First-principles data

chalcopyrite-type CuN$_{2}$P was studied in G0W0@r²SCAN, where its calculated electronic energy gap E$_{g}$ in the G0W0 approximation equals 2.78 eV.

Within G0W0@r²SCAN, BaSrO2 (space group R-3m) is found to have a calculated electronic energy gap E$_{g}$ in the G0W0 approximation of 4.60 eV.

strontium tellurate (space group Pbcn) was studied in G0W0@r²SCAN, where its calculated electronic energy gap E$_{g}$ in the G0W0 approximation equals 5.45 eV.

Within G0W0@r²SCAN, GeKSe$_{4}$Sm (space group P2$_{1}$) (remark: 4f levels left out) is found to have a calculated electronic energy gap E$_{g}$ in the G0W0 approximation of 3.16 eV. As measured, GeKSe4Sm (P21) has a band gap of 2.2 eV.